Formula  Symmetry  System  experiment  Theory  Remark  Result
Ir2NiCuAl4  Cmmm, No. 65  +1.2% axial strain in the [010] direction  -  LDA  -  calculated bandgap 0.0 eV
GeSiO4  P-3m1, No. 164  -  -  PBEsol  doubtful  hole effective mass (harmonic mean over directions) 1.926 mₑ
stannite Cu2CdSnSe4  I-42m  -  volume 24.26 Å³/atom (diffraction)  PET-MAD-S 1.6 (machine-learned potential)  -  cell volume per atom 25 Å3/atom
In2GaAlO6  P-6m2  -  -  WC  -  cell volume per atom 11 Å3/atom
Cr3NaN  P-4m2, No. 115  -  -  PBE  -  net spin moment 0.0 Bohr magnetons per atom
zinc-blende CdTe  -  -  volume 34.01 Å³/atom (diffraction)  r2SCAN+rVV10  -  cell volume per atom 35 Å3/atom
Zr2VCN2  P-3m1, No. 164  -  -  PET-OMat-S (machine-learned potential)  -  bulk modulus B_0 225 GPa
NiCu2Al  F-43m, No. 216  pressurized to 3 GPa  -  WC  -  calculated bandgap 0.0 eV